Relaxed structures from a DFT study of Be on In's site in In2O3 (Ia-3); C2-symmetric In site, Be relaxed off the site

They can include metastable forms, forms that only their symmetry keeps from distorting, and reference structures, such as a clean host or a free molecule. Many lattices were held, and may come from another functional.

A supercell with the defect (1 Be, 31 In and 48 O atoms, charge +3), relaxed in r2SCAN:
80
Lattice="0 0 -10.1756 0 10.1756 0 10.1756 0 0" pbc="T T T"
In 5.086 5.034 -10.161
In 7.628 7.286 -10.169
O 3.601 1.066 -9.208
O 6.478 3.742 -9.15
O 8.922 8.82 -9.172
O 1.391 6.614 -9.137
O 5.921 6.634 -8.852
O 3.852 8.92 -8.892
O 6.411 0.949 -8.778
O 9.222 1.42 -8.847
O 0.948 3.749 -8.824
O 8.734 6.029 -8.76
O 3.718 3.942 -8.723
O 2.994 10.087 -8.568
In 5.102 2.472 -7.88
In 10.021 7.462 -7.859
In 8 0.01 -7.617
In 2.22 5.068 -7.6
In 7.233 5.071 -7.593
In 0.034 2.522 -7.289
In 5.054 7.679 -7.219
Be 2.94 0.152 -6.769
O 1.491 0.767 -6.502
O 8.829 4.11 -6.528
O 3.733 6.103 -6.527
O 6.42 9.214 -6.533
O 4.03 1.332 -6.442
O 6.034 3.632 -6.394
O 0.971 6.462 -6.406
O 9.201 8.735 -6.418
O 8.828 1.333 -6.07
O 1.422 3.68 -6.072
O 6.498 6.44 -6.07
O 3.561 8.952 -6.123
In 5.118 0.006 -5.066
In 7.663 2.887 -5.092
In 5.093 5.098 -5.078
In 10.171 5.057 -5.069
In 2.534 7.32 -5.081
In 7.641 7.958 -5.077
In 0.053 10.155 -5.074
In 2.539 2.214 -5.037
O 6.535 1.353 -4.148
O 3.669 3.754 -4.124
O 8.748 6.425 -4.109
O 1.455 8.823 -4.029
O 4.112 6.529 -3.769
O 6.082 8.748 -3.758
O 0.995 1.429 -3.715
O 9.2 3.662 -3.746
O 6.433 4.127 -3.66
O 1.344 6.058 -3.663
O 8.869 9.2 -3.665
O 3.778 0.979 -3.645
In 5.108 2.569 -2.901
In -0.001 7.621 -2.886
In 7.328 0.027 -2.615
In 2.88 5.056 -2.585
In 2.244 0.03 -2.526
In 7.97 5.095 -2.549
In 10.173 2.584 -2.221
In 5.152 7.574 -2.248
O 8.808 1.037 -1.476
O 6.09 1.454 -1.371
O 1.319 4.152 -1.423
O 6.437 6.039 -1.391
O 3.796 9.142 -1.444
O 4.086 3.602 -1.317
O 9.215 6.549 -1.328
O 0.981 8.8 -1.248
O 8.74 3.773 -0.967
O 3.686 6.34 -1.003
O 6.601 8.829 -1.004
O 1.428 1.346 -0.921
In 2.537 7.839 -0.209
In 10.063 0.062 -0.114
In 5.217 10.16 -0.141
In 7.623 2.259 -0.001
In 2.467 2.937 -0.016
In 10.143 5.117 -0.008

A supercell with the defect (1 Be, 63 In and 96 O atoms, charge +3), relaxed in r2SCAN:
160
Lattice="-10.1756 -10.1756 0 -10.1756 0 -10.1756 0 -10.1756 -10.1756" pbc="T T T"
O -11.426 -11.553 -19.368
O -14.304 -13.883 -19.013
O -16.629 -16.449 -18.917
In -13.102 -15.316 -17.797
In -12.356 -10.171 -17.798
In -15.266 -12.738 -17.474
In -10.13 -7.684 -17.463
Be -7.232 -10.02 -16.942
O -16.605 -14.335 -16.725
O -13.898 -11.167 -16.717
O -8.684 -9.411 -16.69
O -16.325 -19.018 -16.614
O -14.308 -16.748 -16.576
O -11.139 -11.617 -16.611
O -18.931 -16.676 -16.247
O -13.838 -13.942 -16.246
O -11.519 -8.847 -16.246
In -15.26 -15.276 -15.27
In -17.812 -13.074 -15.277
In -12.719 -12.398 -15.266
In -10.124 -10.208 -15.258
In -12.711 -17.469 -15.241
In -10.173 -15.28 -15.231
In -5.071 -10.17 -15.207
In -7.646 -7.968 -15.2
O -13.838 -19.005 -14.273
O -16.677 -16.618 -14.295
O -11.601 -13.921 -14.281
O -13.815 -8.83 -14.336
O -8.724 -11.523 -14.248
O -11.159 -16.685 -13.915
O -16.236 -13.852 -13.949
O -14.27 -11.592 -13.949
O -11.489 -11.16 -13.863
O -9.197 -8.758 -13.907
O -11.138 -6.524 -13.922
O -13.922 -16.229 -13.826
O -19.008 -14.302 -13.842
O -8.831 -14.289 -13.83
O -6.424 -9.205 -13.811
In -15.251 -17.801 -13.036
In -10.169 -12.724 -13.038
In -17.465 -15.305 -12.756
In -13.004 -10.149 -12.789
In -12.383 -15.252 -12.712
In -7.96 -10.18 -12.676
In -2.91 -10.181 -12.715
In -12.375 -5.097 -12.73
In -15.206 -12.764 -12.453
In -10.185 -17.772 -12.398
In -10.171 -7.634 -12.37
In -5.082 -12.739 -12.342
O -11.557 -19.319 -11.655
O -8.862 -16.22 -11.611
O -13.919 -14.292 -11.574
O -16.581 -11.183 -11.637
O -6.411 -11.171 -11.579
O -11.511 -9.205 -11.596
O -14.26 -8.72 -11.564
O -8.827 -6.043 -11.588
O -11.16 -13.827 -11.503
O -19.385 -11.556 -11.453
O -9.195 -11.605 -11.494
O -4.122 -8.755 -11.496
O -6.059 -6.516 -11.506
O -11.124 -3.645 -11.516
O -16.668 -13.967 -11.209
O -13.794 -11.532 -11.221
O -11.603 -6.422 -11.151
O -11.612 -16.596 -11.134
O -6.509 -13.967 -11.114
O -3.62 -11.518 -11.104
O -8.75 -8.82 -11.123
In -17.822 -12.491 -10.402
In -10.298 -20.299 -10.306
In -15.141 -10.192 -10.338
In -7.716 -17.429 -10.207
In -10.211 -15.245 -10.159
In -12.724 -13.045 -10.16
In -7.628 -12.397 -10.155
In -10.171 -10.178 -10.158
In -5.085 -10.173 -10.15
In -12.7 -7.966 -10.18
In -2.574 -7.93 -10.168
In -7.627 -7.278 -10.16
In -15.265 -5.154 -10.171
In -10.177 -5.085 -10.196
In -5.089 -5.081 -10.162
In -12.722 -2.914 -10.182
O -8.756 -13.947 -9.188
O -11.613 -11.503 -9.187
O -16.768 -9.12 -9.215
O -6.503 -8.815 -9.184
O -13.866 -6.494 -9.174
O -3.67 -6.376 -9.177
O -8.776 -3.532 -9.145
O -16.498 -11.441 -8.898
O -0.933 -8.788 -8.851
O -9.233 -16.696 -8.833
O -14.426 -13.671 -8.847
O -6.055 -11.6 -8.824
O -13.981 -9.26 -8.784
O -11.165 -8.731 -8.821
O -9.203 -6.427 -8.818
O -11.565 -4.18 -8.774
O -11.571 -14.266 -8.733
O -8.835 -11.162 -8.73
O -3.709 -9.176 -8.738
O -6.44 -6.022 -8.733
O -17.365 -10.277 -8.572
In -10.178 -12.721 -7.955
In -5.093 -7.617 -7.956
In -15.248 -7.72 -7.894
In -10.33 -2.715 -7.874
In -7.975 -15.304 -7.633
In -12.376 -10.173 -7.622
In -7.294 -10.179 -7.624
In -7.96 -5.068 -7.597
In -2.903 -5.06 -7.6
In -10.178 -7.613 -7.284
In -5.118 -2.482 -7.206
O -13.951 -11.12 -6.498
O -8.838 -9.198 -6.506
O -11.527 -6.052 -6.504
O -1.338 -6.081 -6.535
O -6.443 -4.037 -6.49
O -9.205 -13.868 -6.428
O -11.157 -11.604 -6.412
O -6.057 -8.754 -6.428
O -4.127 -6.489 -6.422
O -9.208 -3.686 -6.404
O -6.511 -11.538 -6.057
O -11.61 -8.834 -6.054
O -8.745 -6.429 -6.054
O -3.676 -3.718 -6.058
O -6.616 -1.213 -6.123
In -12.711 -12.376 -5.071
In -10.178 -10.168 -5.078
In -5.076 -10.182 -5.115
In -7.624 -7.969 -5.095
In -2.521 -7.289 -5.111
In -5.086 -5.069 -5.069
In -0.008 -5.108 -5.098
In -7.637 -2.853 -5.064
O -8.747 -11.527 -4.073
O -6.517 -6.414 -4.116
O -1.43 -3.756 -4.119
O -6.407 -9.2 -3.667
O -9.193 -8.742 -3.727
O -3.738 -6.06 -3.67
O -6.061 -3.639 -3.735
O -4.117 -1.442 -3.726
O -11.513 -11.146 -3.634
In -10.185 -12.732 -2.909
In -5.079 -7.616 -2.926
In -7.95 -10.147 -2.57
In -7.293 -5.082 -2.544
O -3.74 -4.143 -1.416
O -6.09 -6.576 -1.329
O -8.749 -8.85 -0.942

A supercell with the defect (1 Be, 31 In and 48 O atoms, charge +3), relaxed in HSE06:
80
Lattice="0 0 -10.1514 0 10.1514 0 10.1514 0 0" pbc="T T T"
In 7.602 2.25 -10.148
In 5.072 5.019 -10.135
In 7.607 7.263 -10.142
O 3.598 1.039 -9.183
O 6.46 3.731 -9.126
O 1.382 6.598 -9.112
O 8.905 8.796 -9.145
O 3.81 8.919 -8.872
O 6.397 0.947 -8.755
O 9.198 1.412 -8.823
O 0.944 3.739 -8.799
O 5.906 6.613 -8.824
O 3.704 3.922 -8.702
O 8.708 6.012 -8.736
O 3.004 10.066 -8.538
In 5.09 2.464 -7.859
In 9.992 7.434 -7.838
In 7.982 0.004 -7.596
In 2.21 5.049 -7.577
In 7.213 5.053 -7.571
In 0.027 2.517 -7.267
In 5.046 7.65 -7.192
Be 2.94 0.149 -6.743
O 1.494 0.762 -6.463
O 8.803 4.095 -6.505
O 3.721 6.084 -6.507
O 6.406 9.184 -6.515
O 4.026 1.327 -6.421
O 6.021 3.62 -6.377
O 0.967 6.439 -6.389
O 9.177 8.707 -6.402
O 8.809 1.325 -6.056
O 1.414 3.663 -6.056
O 6.482 6.416 -6.05
O 3.561 8.922 -6.103
In 7.643 2.876 -5.076
In 10.145 5.041 -5.052
In 5.078 5.077 -5.061
In 2.526 7.295 -5.065
In 7.624 7.934 -5.062
In 0.054 10.124 -5.058
In 5.108 0.001 -5.05
In 2.529 2.199 -5.021
O 6.52 1.344 -4.133
O 3.657 3.737 -4.109
O 8.726 6.405 -4.092
O 1.449 8.793 -4.012
O 4.101 6.505 -3.757
O 0.992 1.418 -3.696
O 9.174 3.65 -3.733
O 1.34 6.039 -3.651
O 6.071 8.722 -3.746
O 8.848 9.171 -3.654
O 3.768 0.972 -3.633
O 6.415 4.108 -3.648
In 5.093 2.557 -2.892
In 10.148 7.597 -2.877
In 7.31 0.022 -2.607
In 2.872 5.037 -2.576
In 2.238 0.024 -2.517
In 7.948 5.078 -2.54
In 10.147 2.574 -2.212
In 5.137 7.552 -2.242
O 8.783 1.033 -1.469
O 6.076 1.445 -1.366
O 1.313 4.136 -1.417
O 6.419 6.025 -1.385
O 3.787 9.11 -1.44
O 4.073 3.591 -1.311
O 9.19 6.528 -1.321
O 0.979 8.777 -1.238
O 8.717 3.758 -0.963
O 3.674 6.32 -0.999
O 6.583 8.803 -0.997
O 1.424 1.339 -0.913
In 2.527 7.813 -0.211
In 10.032 0.061 -0.116
In 5.207 10.133 -0.143
In 2.456 2.93 -0.015
In 10.114 5.1 -0.006

A supercell with the defect (1 Be, 31 In and 48 O atoms, charge +3), relaxed in PBEsol:
80
Lattice="0 0 -10.1698 0 10.1698 0 10.1698 0 0" pbc="T T T"
In 7.617 2.249 -10.166
In 5.082 5.024 -10.151
In 7.62 7.274 -10.159
O 3.598 1.067 -9.186
O 8.912 8.807 -9.164
O 6.472 3.731 -9.139
O 1.386 6.598 -9.129
O 3.829 8.916 -8.881
O 6.406 0.942 -8.772
O 9.215 1.41 -8.837
O 0.949 3.739 -8.815
O 8.728 6.018 -8.753
O 5.922 6.617 -8.84
O 3.716 3.936 -8.718
O 2.99 10.09 -8.548
In 5.099 2.467 -7.873
In 10.011 7.45 -7.854
In 7.995 0.004 -7.61
In 2.216 5.061 -7.595
In 7.225 5.064 -7.585
In 0.035 2.514 -7.277
In 5.051 7.67 -7.212
Be 2.944 0.15 -6.764
O 1.488 0.771 -6.491
O 8.823 4.1 -6.52
O 3.73 6.096 -6.517
O 6.417 9.204 -6.522
O 4.032 1.331 -6.429
O 6.032 3.629 -6.387
O 0.972 6.454 -6.402
O 9.195 8.729 -6.413
O 8.822 1.327 -6.064
O 1.421 3.676 -6.065
O 6.49 6.433 -6.063
O 3.561 8.942 -6.114
In 5.115 0.001 -5.057
In 7.657 2.882 -5.086
In 10.164 5.05 -5.065
In 5.089 5.091 -5.07
In 2.532 7.311 -5.076
In 7.636 7.951 -5.072
In 0.052 10.145 -5.068
In 2.536 2.206 -5.029
O 6.529 1.348 -4.138
O 3.669 3.746 -4.117
O 8.744 6.416 -4.104
O 1.45 8.813 -4.023
O 4.107 6.518 -3.762
O 6.079 8.738 -3.751
O 0.993 1.421 -3.707
O 9.192 3.658 -3.74
O 6.43 4.118 -3.657
O 1.342 6.051 -3.662
O 8.862 9.188 -3.662
O 3.774 0.975 -3.64
In 5.104 2.563 -2.897
In 10.167 7.61 -2.884
In 7.319 0.02 -2.609
In 2.878 5.048 -2.581
In 2.24 0.024 -2.522
In 7.966 5.087 -2.544
In 10.166 2.577 -2.214
In 5.147 7.564 -2.241
O 8.799 1.032 -1.471
O 6.086 1.446 -1.366
O 1.318 4.144 -1.42
O 6.432 6.029 -1.384
O 3.791 9.132 -1.438
O 4.082 3.599 -1.315
O 9.204 6.538 -1.325
O 0.978 8.789 -1.248
O 8.736 3.763 -0.964
O 3.688 6.334 -1.003
O 6.59 8.816 -1.001
O 1.424 1.338 -0.919
In 2.533 7.829 -0.206
In 10.053 0.054 -0.112
In 5.209 10.15 -0.137
In 2.465 2.931 -0.015
In 10.138 5.109 -0.006
